DFT results

[DFT (r2SCAN)] AlZn₂Ti₅ in P4/mmm, tetragonal (remark: the magnetic order is undecided): largest local moment = 0.71 μ_B, μ_0M_s = 0.00 T, absolute DOS spin polarization at EF = 0.00 %
[DFT (r2SCAN)] GdNi3 in R-3m: average volume per atom = 14.3 Å3/atom; vs measured: volume 14.70 Å³/atom (diffraction)
[DFT (r2SCAN)] ScHf5Si4 in Amm2: net magnetic moment μ = 0.00 μB/atom
[ensemble Monte Carlo (on r²SCAN's valleys corrected by HSE06, with an input set by hand)] SiAs₄Se₈ in F-43m, cubic, bands: hse06, direction: fastest, kelvin: 300, field: 100, length: 50, mass: 0.5 (remark: with an input chosen by hand, with imaginary phonons left out): electron peak velocity v_peak = 0.41 10⁷ cm/s, field strength at which the electron drift velocity rises to 90% of its maximum = 130 kV/cm, drop in electron drift velocity from its peak to its value at twice the peak field = 11 %, electron drift velocity vd at E = 100 kV/cm = 0.33 10⁷ cm/s, electron ⟨E⟩ at 100 kV/cm = 0.065 eV, transient electron drift velocity averaged over the initial 50 nm at 100 kV/cm = 0.324 10⁷ cm/s
[DFT (r2SCAN)] Ir₂Y₂Si in C2/c, monoclinic: net magnetic moment μ = 0.00 μB/atom
[DFT (r2SCAN)] Cd₂Hg in I4/mmm, tetragonal: ratio of the two largest principal plasma energies (smaller/larger) = 1, solar absorptance of a flat surface = 19 %, light transmittance τv of a layer of thickness 10 nm under daylight illumination = 15 %, −Re(ε)/Im(ε) at a wavelength of 633 nm = 1.12, R(633 nm) = 76 %, reflectance contrast between polarisations at 633 nm = 14 points
[derived from AMSET without the carriers' screening of phonons (r²SCAN's bands fitted to HSE06's, with spin-orbit coupling), and from the phonons' Boltzmann equation (r²SCAN+rVV10)] In4Te3 in Pnnm: peak p-type ZT at 600 K with the lattice thermal conductivity scaled from 300 K = 0.62
[hybrid DFT (HSE06)] ZrTeSe in P21/m: average volume per atom = 31.5 Å3/atom
[DFT (r2SCAN)] Zn₂Ag₄Zr₃ in I4/mmm, tetragonal: average volume per atom = 18.2 Å3/atom
[r²SCAN+rVV10] Zr₂Cd₃O₇ in Cmc2₁, orthorhombic: formation energy = -2.51 eV per atom
[DFT (r2SCAN)] Cd₄ErSr in P6/mmm, hexagonal: λ × mean-squared phonon energy = 31.9 meV², logarithmic moment ω_log of the Eliashberg spectral function at the r2SCAN level = 8.5 meV
[an optimally tuned hybrid with spin-orbit coupling] ordered Hf₀.₅Zr₀.₅O₂ in P-4m2, tetragonal: calculated band gap Eg = 6.53 eV
[Boltzmann equation in the hybrid HSE06] CuGd₂RbS₄ in Cmcm, orthorhombic (remark: without scattering by spins): ratio of maximum to minimum directional lattice thermal conductivity at 300 K from the Boltzmann transport equation with HSE06 = 1.86, HSE06-BTE phonon thermal conductivity at 300 K, minimised over all directions = 2.03 W/m·K, average lattice thermal conductivity at 300 K (HSE06) = 2.64 W/m·K
[DFT (r2SCAN)] Fe₃Mn₅ in Cmmm, orthorhombic: formation energy = 0.07 eV per atom
[DFT (r2SCAN)] ZnPt₃B in Cmcm, orthorhombic: average volume per atom = 13.8 Å3/atom
[DFT (r2SCAN)] AlZn₂CuSe₄ in I-42m, tetragonal: shear elastic modulus = 31 GPa, Young's modulus of elasticity = 80 GPa